{"formula": "hexagonal close-packed Al", "case": "+0.5% biaxial strain in the (0001) plane", "xc": "DFT (PBE)", "remark": "without LO-TO splitting", "highest phonon wavenumber at q = 0 (without LO–TO splitting) [cm⁻¹]": 304}
{"formula": "ordered AlP0.25As0.75", "sg": "Amm2, no. 38", "xc": "DFT (PBE)", "remark": "without LO-TO splitting", "highest phonon wavenumber at q = 0 (without LO–TO splitting) [cm⁻¹]": 390}
{"formula": "ordered In0.5Ga0.5S", "case": "sheet", "xc": "DFT (PBEsol)", "remark": "without LO-TO splitting", "highest phonon wavenumber at q = 0 (without LO–TO splitting) [cm⁻¹]": 334}
{"formula": "wurtzite Si0.5Ge0.5", "sg": "P6_3mc, no. 186", "case": "+2.4% uniaxial strain along [11-20]", "xc": "DFT (PBEsol)", "remark": "without LO-TO splitting", "highest phonon wavenumber at q = 0 (without LO–TO splitting) [cm⁻¹]": 399, "measured": "Si0.5Ge0.5 (diamond-type random alloy, Fd-3m): highest zone-centre phonon 490 cm⁻¹ (film, 300 K, Raman scattering)"}
{"formula": "Cu2InGaO4", "sg": "P-3m1", "case": "-1.2% biaxial strain in the (0001) plane", "xc": "DFT (PBE)", "remark": "without LO-TO splitting", "highest phonon wavenumber at q = 0 (without LO–TO splitting) [cm⁻¹]": 695}
{"formula": "Mn2AlP2", "sg": "Cmmm, no. 65", "xc": "MACE-MPA-0 (machine-learned potential)", "remark": "doubtful: it relaxed to a cell whose proportions differ from the given one's by over 8%; without LO-TO splitting", "highest phonon wavenumber at q = 0 (without LO–TO splitting) [cm⁻¹]": 302}
{"formula": "L12 Pt3Ag", "sg": "Pm-3m, no. 221", "case": "+0.5% biaxial strain in the (110) plane", "xc": "PET-OMat-S (machine-learned potential)", "remark": "without LO-TO splitting", "highest phonon wavenumber at q = 0 (without LO–TO splitting) [cm⁻¹]": 187}
{"formula": "In2GaN3", "sg": "P-3m1, no. 164", "case": "+2.25% biaxial strain in the (10-10) plane, other dimensions held", "xc": "PET-OMAD-S (machine-learned potential)", "remark": "without LO-TO splitting", "highest phonon wavenumber at q = 0 (without LO–TO splitting) [cm⁻¹]": 504}
{"formula": "cubic VFeSb", "xc": "DFT (PBEsol)", "remark": "without LO-TO splitting", "highest phonon wavenumber at q = 0 (without LO–TO splitting) [cm⁻¹]": 287}
{"formula": "Re6InGeC2", "sg": "P4/mmm", "xc": "PET-OMat-S (machine-learned potential)", "remark": "without LO-TO splitting", "highest phonon wavenumber at q = 0 (without LO–TO splitting) [cm⁻¹]": 812}
{"formula": "ordered AlP0.6As0.4", "sg": "R3m, no. 160", "xc": "GFN1-xTB (tight binding)", "remark": "without LO-TO splitting", "highest phonon wavenumber at q = 0 (without LO–TO splitting) [cm⁻¹]": 431}
{"formula": "ordered In0.5Ga0.5N", "sg": "P3m1, no. 156", "xc": "PBE+D3(BJ)", "remark": "without LO-TO splitting", "highest phonon wavenumber at q = 0 (without LO–TO splitting) [cm⁻¹]": 643}
{"formula": "MoSiC2", "sg": "P3m1", "case": "+3% uniaxial strain along [0001], other dimensions held", "xc": "PET-OMat-S (machine-learned potential)", "remark": "without LO-TO splitting", "highest phonon wavenumber at q = 0 (without LO–TO splitting) [cm⁻¹]": 781}
{"formula": "MnFe3", "sg": "Pm-3m, no. 221", "xc": "PET-OMat-S (machine-learned potential)", "remark": "without LO-TO splitting", "highest phonon wavenumber at q = 0 (without LO–TO splitting) [cm⁻¹]": 246}
{"formula": "LiZnP", "sg": "F-43m", "xc": "DFT (PBE)", "remark": "without LO-TO splitting", "highest phonon wavenumber at q = 0 (without LO–TO splitting) [cm⁻¹]": 361, "measured": "highest zone-centre phonon 363 cm⁻¹ (Raman scattering)"}
{"formula": "Hf2Ta2NbC5", "sg": "R-3m, no. 166", "xc": "SevenNet-l3i5 (machine-learned potential)", "remark": "without LO-TO splitting", "highest phonon wavenumber at q = 0 (without LO–TO splitting) [cm⁻¹]": 668}
{"formula": "AuBiS2", "sg": "P-6m2, no. 187", "xc": "PET-OMAD-S (machine-learned potential)", "remark": "without LO-TO splitting", "highest phonon wavenumber at q = 0 (without LO–TO splitting) [cm⁻¹]": 405}
{"formula": "MgSnN2", "sg": "P-4m2, no. 115", "xc": "PET-OMat-S (machine-learned potential)", "remark": "without LO-TO splitting", "highest phonon wavenumber at q = 0 (without LO–TO splitting) [cm⁻¹]": 573}
{"formula": "ordered Mg1.5Zn0.5SnO4", "sg": "R-3m, no. 166", "xc": "rigid-ion Morse (force field)", "remark": "without LO-TO splitting", "highest phonon wavenumber at q = 0 (without LO–TO splitting) [cm⁻¹]": 833}
{"formula": "Al6N5As", "sg": "Pm, no. 6", "xc": "PET-OMAD-S (machine-learned potential)", "remark": "without LO-TO splitting", "highest phonon wavenumber at q = 0 (without LO–TO splitting) [cm⁻¹]": 749}
{"formula": "Ba3Pb3Ta4S16", "sg": "C2/m", "xc": "PET-OMat-S (machine-learned potential)", "remark": "without LO-TO splitting", "highest phonon wavenumber at q = 0 (without LO–TO splitting) [cm⁻¹]": 457}
{"formula": "ordered Ba0.5Sr0.5Bi3", "sg": "P4/mmm, no. 123", "xc": "PET-OMAD-S (machine-learned potential)", "remark": "without LO-TO splitting", "highest phonon wavenumber at q = 0 (without LO–TO splitting) [cm⁻¹]": 115}
{"formula": "Sn2GeP4", "sg": "P2_1/m, no. 11", "xc": "DFT (PBEsol)", "remark": "without LO-TO splitting", "highest phonon wavenumber at q = 0 (without LO–TO splitting) [cm⁻¹]": 390}
{"formula": "kesterite Cu2ZnSnS4", "xc": "DFT (PBE)", "remark": "without LO-TO splitting", "highest phonon wavenumber at q = 0 (without LO–TO splitting) [cm⁻¹]": 321, "measured": "highest zone-centre phonon 352 cm⁻¹ (single crystal, polarised Raman scattering)"}